DFT results

When WC-type niobium mononitride in P-6m2 ((11-20) plane strained biaxially by +2%) is calculated with GGA-PBE (remark: without LO-TO splitting), the highest zone-center phonon is 485 cm⁻¹.
Experiment gives unstrained LaSe (NaCl type, Fm-3m) a Debye temperature of 231 K (calorimetric, from specific heat at helium temperatures). We ran r²SCAN on lanthanum monoselenide (LaSe) in Fm-3m (fixed LaSb cell) and found that its elastic Debye temperature is 194.3 K.
When PbCdSe2 in P-4m2 is calculated with GGA-PBEsol, the electron effective mass is 0.29 electron masses.
In experiments on unstrained LiKTe (P4/nmm), the volume is 30.12 Å³/atom (diffraction). When LiKTe in P4/nmm (+1% uniaxial deformation along [001]) is calculated with GGA-PBEsol, the volume is 29.2 Å³ per atom.